Calculations on SbSeS (Cm) with r2SCAN+D3(BJ) yield a volume of 26.8 Å3/atom. Calculations on Pb3SnO6 (R-3, No. 148) (at 6 GPa) with DFT-r2SCAN yield a volume of 13.8 Å3/atom. With SOGGA, we obtain for In4P2AsSb (P3m1) a volume of 27.9 Å3/atom. With DFT-r2SCAN, we obtain for Zn5S2SeTe2 (Cm, No. 8) a volume of 23.5 Å3/atom. With DFT-PBEsol, we obtain for Co4AlSi3 (Im-3m, No. 229) a volume of 10.6 Å3/atom. Calculations on NbRhGe (F-43m, No. 216) (+1.5% uniaxial strain along [110]) with DFT-PBEsol yield a volume of 17.2 Å3/atom. Calculations on SrLa2ZrO6 (R3, No. 146) with DFT-HSE06 yield a volume of 16.0 Å3/atom. Calculations on Cu2HgTiSSe3 (Cm) with DFT-PBEsol yield a volume of 21.9 Å3/atom. With PET-OMAD-S (machine-learned potential), we obtain for Ge2PN3 (P21) (remark: doubtful: it relaxed to a cell whose proportions differ from the given one's by over 8%) a volume of 12.1 Å3/atom. With r2SCAN+rVV10, we obtain for Zr4S2Se5Te (P3m1, No. 156) a volume of 25.6 Å3/atom. Experiment gives unstrained NbSiAs (P4/nmm) a volume of 16.04 Å³/atom (diffraction). With HSE03, we obtain for NbSiAs (P4/nmm) (-3% biaxial strain in the (110) plane) a volume of 15.2 Å3/atom. Calculations on Pb4SnS5 (C2/m, No. 12) with DFT-r2SCAN yield a volume of 26.2 Å3/atom.